Simulation summary

ZnSn(BO3)2 (R-3) was studied in HSE06 with spin-orbit coupling where it matters, at 300 K, where its conduction-band DOS effective mass from HSE06 equals 0.57 m0.

Zr₁₂Ta₁₂C₁₈F (C2/m) (no spin) was studied in r²SCAN, where its enthalpy of formation equals -0.90 eV per atom.

Within rev-vdW-DF2, LiH₅C₃O₄ (P2₁/c) is found to have a calculated direct gap Eg^dir of 4.79 eV.

Within r²SCAN, Fe₄CoAl₂ (R-3m) (pH: 0) is found to have a H adsorption potential (r2SCAN) of 0.64 V, a r2SCAN-calculated H* electrosorption valency of 1, an electrode potential for OH adsorption calculated with r2SCAN of -0.86 V and an electrosorption valency of OH (r2SCAN) of -1.3.

Within DD-r2SCANH with spin-orbit coupling, LaCuTeSe (P2₁/c) is found to have a calculated electronic band gap of 0.91 eV.

TaNi15Cu4 (P4/mmm) was studied in r²SCAN (remark: the magnetic order is undecided), where its largest atomic magnetic moment equals 0.64 μB, its saturation magnetization equals 0.34 T, its magnitude of the spin polarization at the Fermi level equals 56 % and its energy gain of the FM state over the most stable alternative spin configuration equals 0.0 meV per magnetic atom.

xenotime-type scandium arsenate (start: r²SCAN) was studied in GW (G0W0 from r2SCAN), where its calculated electronic band gap equals 6.98 eV.

Nb₄VNi₄P₄ (I4/m) was studied in r²SCAN, where its crystal density equals 7.70 g/cm3, its decomposition energy (negative if stable) equals -17 meV/atom, its atomization energy per atom equals 5.73 eV per atom and its density of states at the Fermi level equals 0.45 per eV per atom.

CaMg14FeSi8O32 (P-1) was studied in r2SCAN+U, where its incompressibility equals 130 GPa.

Within r2SCAN+rVV10, K₂TiO₃ (potassium metatitanate) (Cmcm) is found to have a calculated electronic band gap of 3.96 eV.

C₅N₆ (P3₂21) was studied in r²SCAN, where its incompressibility equals 6 GPa.

Within r²SCAN, SmPdSn (Pnma) is found to have a crystal density of 9.09 g/cm3, a decomposition energy (negative if stable) of -89 meV/atom and a density of states at the Fermi level of 0.54 per eV per atom.

Within HSE06, Rb2CdSnTe4 (I-42m) is found to have a calculated electronic band gap of 1.59 eV.

Al₅C₃N (P6₃mc) was studied in r2SCANh, where its cell volume per atom equals 11.2 A^3/atom. When Al5C3N (P63mc) is measured, the volume is 11.22 Å³/atom (diffraction).

ZnAl₂S₄ (zinc thioaluminate) (Fd-3m) was studied in r2SCAN+rVV10, where its crystal density equals 3.30 g/cm3, its decomposition energy (negative if stable) equals -40 meV/atom and its atomization energy per atom equals 4.28 eV per atom. Measurements on it find a density of 3.3 g/cm³ (spinel).

Within r²SCAN, the (1-14) face of Mg₈Hg₃SnSe₁₂ (P1) is found to have a surface formation energy of 0.37 J/m^2.

PbHf₂O₅ (Cmmm) was studied in r²SCAN, where its crystal density equals 9.62 g/cm3, its decomposition energy (negative if stable) equals 113 meV/atom and its atomization energy per atom equals 6.77 eV per atom.

Within r2SCANh, melilite Sr₂CoSi₂O₇ is found to have a largest atomic magnetic moment of 2.50 μB, a saturation magnetization of 0.00 T and an energy gain of the FM state over the most stable alternative spin configuration of -4 meV per magnetic atom. In the lab, it shows an ordered moment of 2.86 μB (single crystal, for Co, 2.3 K, single-crystal neutron diffraction) and a saturation moment per atom of 0.2917 μB (single crystal, in a saturating field, 2 K, high-field magnetization up to 32 T).

laihunite (Fe₃Si₂O₈) was studied in r2SCANh, where its enthalpy of formation equals -2.30 eV per atom.

A neutral Bi vacancy in telluronevskite (Bi3TeSe2) (P-3m1) was studied in r2SCAN+rVV10, where its ΔM_tot per vacancy equals 0.00 μB.

A neutral Pt-site vacancy in L12 LuPt₃ was studied in r2SCAN with the RPA's correction, where its V_Pt formation energy (RPA-corrected) equals 1.98 eV.

Within RPBE, the (001) face of Ru₅PtGa₆ (Immm) is found to have a work function Φ of 4.57 eV.

Within r²SCAN, Pt₂ZnAl (P4/mmm) is found to have a magnetization M of 0.00 μB per atom.

CrSnAsO₆ (P312) was studied in r2SCAN+U, where its enthalpy of formation equals -1.85 eV per atom.